First-principles data

DFT-PBEsol gives LuIr in P63/mmc (-1.2% uniaxial strain along [0001]) a cell volume per atom of 21.1 Å^3/atom. Experiment gives unstrained LuIr (Pm-3m) a volume of 18.50 Å³/atom (diffraction).

DFT-HSE06 predicts that YZn2Si2 in C2/m (remark: doubtful: it includes the strain energy of another functional's geometry) has a ΔHf of -0.35 eV atom⁻¹.

SCAN predicts that pyrite-type ruthenium dioxide has a cell volume per atom of 9.4 Å^3/atom. In experiments on RuO2 (P42/mnm), the volume is 10.45 Å³/atom (diffraction).

MS0 gives InClBr2 in Cm (remark: doubtful: it includes the strain energy of another functional's geometry) a ΔHf of -1.04 eV atom⁻¹.

r²SCAN+D3(BJ) predicts that ilmenite-type calcium stannate has an εs of 10.0. Experiment gives CaSnO3 (Pnma) a static permittivity of 14 (ceramic).

DFT-HSE06 predicts that scheelite-type zirconium germanate (-0.8% biaxial strain in the (100) plane) has a cell volume per atom of 10.3 Å^3/atom. Measurements on unstrained ZrGeO4 (I41/a) find a volume of 10.41 Å³/atom (diffraction).

DFT-r2SCAN gives Zn5S3Te2 in C2 a ΔHf of -0.78 eV atom⁻¹.

PBEsol+SOC predicts that KZn₄P₂As in P4/mmm has a calculated minimum direct band gap of 0.235 eV.

DFT-HSE06 predicts that MgScNS in P4/mmm has a cell volume per atom of 14.3 Å^3/atom.

PET-OMat-S (machine-learned potential) gives Mn2ReFeB4 in Pm a cell volume per atom of 8.8 Å^3/atom.

DFT-PBEsol gives Sr₂AgAuPSb in Cm a S-wave velocity of the polycrystalline material of 2.151 km s⁻¹ and a Debye temperature ΘD from the average sound velocity of 243.5 K.

mTASK predicts that HfPtSe₃Te in P3m1 (+1.5% biaxial strain in the (0001) plane, other dimensions held) has a calculated energy band gap of 0.58 eV.